Br substituting for Cl in BaH2O7Cl2 (C2/c) (1 in 4) was studied in DFT-r2SCAN, where its ΔE_sub equals 0.40 eV.

A Sn substitutional on Ge (next to 3 Cu and 6 Sc) in trigonal ScCuGe (P31m) (1 of 9 replaced) was studied in rMS-RPBEl, where its density of states within about 0.4 eV of the Fermi energy equals 0.221 states/eV per atom.

Within r2SCAN+D3(BJ), a neutral W-on-V antisite (site 2 of 2) in TaWV2S8 (P3m1) (36-atom cell) is found to have a density of states within about 0.4 eV of the Fermi energy of 0.336 states/eV per atom, a spin polarization around the Fermi energy of -25.86 %, a net magnetic moment of the simulation cell (spin only) of 4.475 μ_B and a maximum spin magnetic moment on a single atom of 0.980 μ_B.

orthorhombic platinum silicide was studied in DFT-HSE06, where its density of states within about 0.4 eV of the Fermi energy equals 0.192 states/eV per atom.

Within DFT-PBEsol, MoRu2Ni2 (I4mm) is found to have a B0 of 280 GPa.

Within DFT-r2SCAN, orthorhombic Hf2Pd2Au (Cmcm) is found to have a unit cell dimension a of 14.86 angstrom, a b of 4.930 angstrom, a lattice constant c of 4.881 angstrom, a mass per unit volume of 14.24 g/cm³, an average nearest-neighbor distance of 2.768 angstrom and a minimum interatomic distance of 2.741 angstrom.

A (10-11) slab of rhombohedral Y4Ir2Pd (R-3m) (8.2 Å thick film) was studied in optB88-vdW (remark: doubtful: it includes the strain energy of another functional's geometry), where its E_surf equals 1.49 J/m^2.

Within DFT-r2SCAN, a (001) slab of orthorhombic HfTiBi (Pnma) (9.1 Å thick film) is found to have a density of states within about 0.2 eV of the Fermi energy of 0.925 states/eV per atom.

tetragonal Pd3ZnIn2 (P4/mmm) was studied in DFT-PBEsol, where its density of states within about 0.4 eV of the Fermi energy equals 0.376 states/eV per atom.

Within DFT-HSE06, a (010) slab of monoclinic strontium metatantalate (C2/m) (7.7 Å thick film) is found to have a valence band maximum below the vacuum level of 7.41 eV.

Within BEEF-vdW, a Ga substitutional on B in rhombohedral Sr2Pt6BSb (R-3m) (1 of 4 replaced) is found to have a density of states within about 0.4 eV of the Fermi energy of 0.436 states/eV per atom.

Within MACE-MPA-0 (machine-learned potential), rhombohedral Hf2Ta2V3C7 (R3m) is found to have a Voigt–Reuss–Hill shear modulus of 191.6 GPa, an E_Hill of 475.5 GPa, a c11 of 545.8 GPa, a c12 of 165.1 GPa, a c13 of 200.4 GPa and a c33 of 529.5 GPa.

Within r2SCAN+SOC, a (110) slab of monoclinic Ta3Nb2W5 (P2/m) (4.7 Å thick film) (remark: doubtful: it includes the strain energy of another functional's geometry) is found to have an E_surf of 3.33 J/m^2.

Within DFT-r2SCAN, the (110) surface of VN (I41md) (6.6 Å film) is found to have an average nearest-neighbor distance of 1.992 angstrom, a height difference between the highest and lowest nuclei in the film of 5.675 angstrom and a minimum interatomic distance of 1.922 angstrom.

Within MACE-MPA-0 (machine-learned potential), a (11-20) slab of trigonal NiAl5 (P-3m1) (8.4 Å thick film) is found to have an E_surf of 1.09 J/m^2.

Within HISS, the (001) surface of TiSe2 (Fd-3m) (7.5 Å film) is found to have a calculated Eg^dir of 0.786 eV. Measurements on TiSe2 (P-3c1) find a band gap of 0.15 eV (film, 1 layer, 10 K, ARPES).

monoclinic RbCaBrI2 (P21/m) was studied in r2SCAN+SOC, where its hole effective mass (harmonic mean over directions) equals 1.354 m₀.

Within DFT-HSE06, trigonal magnesium orthosilicate (P-3m1) is found to have a volume per atom of 10.4 A^3/atom. Experiment gives Mg2SiO4 (Pnma) a volume of 10.34 Å³/atom (diffraction).

Within HSE06+D3, a sheet of Zr2TiS3Se3 (Cm) (1 layer) is found to have a calculated VBM–CBM gap of 0.98 eV.

Within DFT-r2SCAN, a (010) slab of orthorhombic SnGeSi (Imma) (d_slab = 4.2 Å, hydrogen termination) is found to have an electron affinity of 3.49 eV.

A (10-10) slab of trigonal Cu4Zn3Al2 (P-3m1) (3.6 Å thick film) was studied in DFT-HSE06, where its density of states within about 0.2 eV of the Fermi energy equals 0.336 states/eV per atom.

Within DFT-HSE06, the (010) surface of AgAlS2 (Pna21) (11.8 Å film) is found to have an average nearest-neighbor distance of 2.297 angstrom, a height difference between the highest and lowest nuclei in the film of 10.98 angstrom and a minimum interatomic distance of 2.129 angstrom.

A Cd substitutional on In in trigonal InGa2Al5N8 (P3m1) (1 of 4 replaced) was studied in DFT-r2SCAN, where its unit cell dimension a equals 3.164 angstrom, its lattice constant c equals 20.74 angstrom, its mean distance between the dopant and its 4 nearest neighbours equals 2.158 angstrom and its ΔV_atom/V_atom equals -0.130 %.

Within PET-MAD-S 1.6+D3(BJ) (machine-learned potential), the neutral Te vacancy (next to 4 Zn) in orthorhombic HgZn3STe3 (Amm2) (32-atom supercell, referenced to the pure elements) is found to have a ΔEf of 3.61 eV.

Within r2SCAN+D3(BJ)-ATM, a (11-20) slab of rhombohedral Mg2LaAu4Zn (R-3m) (11.3 Å thick film) is found to have a work function Φ of 3.86 eV.

A Cu substitutional on Pt in cubic RhPtNiGa (F-43m) (1 of 8 replaced) was studied in DFT-PBEsol, where its density of states within about 0.4 eV of the Fermi energy equals 1.133 states/eV per atom, its spin polarization around the Fermi energy equals -34.17 %, its net magnetic moment of the simulation cell (spin only) equals 5.816 μ_B and its maximum spin magnetic moment on a single atom equals 0.511 μ_B.

Ga7AlN6P2 (Pm) was studied in DFT-HSE06, where its calculated maximum gap around the Fermi energy equals 0.481 eV and its calculated energy gap between occupied and unoccupied states equals 0.481 eV.

Within DFT-HSE06, Sn substituting for As (site 5 of 6) in In7As6Sb (P1) (1 in 12) is found to have a calculated energy gap between occupied and unoccupied states of 0.000 eV.

Within AM05, a (001) slab of cubic BaCuAs (P213) (6.6 Å thick film) is found to have a valence band maximum below the vacuum level of 2.31 eV.

A neutral Te self-interstitial in orthorhombic Sc5Te2 (Cmcm) (28-atom cell, Sc-rich growth conditions) was studied in DFT (LDA) (remark: doubtful: it includes the strain energy of another functional's geometry), where its ΔEf equals 4.04 eV.

Within TM, a Rh substitutional on Sn in kesterite-type copper zinc tin sulfide (1 of 4 replaced) (remark: doubtful: it includes the strain energy of another functional's geometry) is found to have a ΔE_sub of 1.59 eV.

A (100) surface slab of Pb4CdTe5 (~8 Å slab cut parallel to {322} of the cubic parent structure, with Se occupying the outermost Te sites) was studied in PBEsol+D3(BJ), where its electron affinity equals 4.12 eV.